First-principles data

orthorhombic Ba2CuP2 (#36) by r2SCAN → length of lattice vector a 4.135 Å, b-axis length 17.95 Å, lattice parameter c 7.937 Å, ρ 4.510 g/cm³, avg. NN distance r_NN 2.667 Å, minimum first-shell distance around P 2.281 Å
WV2SnS8 (P2/m) by r²SCAN+D3(BJ) → average DOS within approximately ±0.4 eV of the Fermi level 0.510 states/eV per atom, spin polarization around the Fermi energy 43.86 %, maximum site-projected spin moment 1.542 μ_B
tetragonal ScCr4C4 (#87), at p = 6 GPa by WC → average DOS within approximately ±0.2 eV of the Fermi level 0.767 states/eV per atom
87R-SiC (R3m), +2.4% biaxial strain in the (0001) plane by LDA → theoretical VBM–CBM gap 1.79 eV; vs expt.: unstrained SiC (6H, P63mc): band gap 3.0 eV (298 K)
tetragonal germanium disulphide (#122), +1% isotropic strain within the (100) plane by MACE-MPA-0 (machine-learned potential) → volume 25.7 A^3/atom; vs expt.: unstrained GeS2 (I-42d): volume 22.88 Å³/atom (diffraction)
orthorhombic carbon bisulfide (#60) by LDA → volume 22.4 A^3/atom
rhombohedral Zn3InAlSe6 (#146) by HSE06 → photon energy at which the absorption coefficient reaches 10 μm⁻¹ 3.780 eV, R(589 nm) 19.15 %, index of refraction at 589 nm 2.556, extinction coefficient k at 589 nm 0.000, index of refraction at 193 nm 2.450, extinction coefficient k at 193 nm 1.672
tetragonal Ba2CoNaN (#123) by r2SCAN → volume 25.2 A^3/atom
trigonal Hg2SeTe (#156), at the lattice parameters of Cd2SeTe by r²SCAN50 → theoretical lowest direct band-gap energy E_dir 1.595 eV
V3Al2C2N3 (R3m), on the lattice of V3Cr2C2N3 by PBEsol → average DOS within approximately ±0.2 eV of the Fermi level 0.374 states/eV per atom
tetragonal HfTiCoSi2 (#119) by HSE06 (remark: doubtful: it includes the strain energy of another functional's geometry) → ΔE_f -0.25 eV per atom
monoclinic PtVMoSe6 (#8) by r²SCAN+rVV10 → volume 20.5 A^3/atom
Co4Pd3Ni2 (C2/m) by r2SCAN → net magnetic moment μ 1.11 μB/atom
SnGe4S2Te3 (I4mm) by SCAN (remark: doubtful: it includes the strain energy of another functional's geometry) → ΔE_f -0.06 eV per atom
C10H4F3NO2S (P21/c), at 4 GPa by r²SCAN+D3(BJ) → volume 9.2 A^3/atom; vs expt.: C10H4F3NO2S (P21/c) at ambient pressure: volume 11.35 Å³/atom (120 K, diffraction)
Cs3FeO4 (I4/mmm) by SCAN+rVV10 → volume 22.1 A^3/atom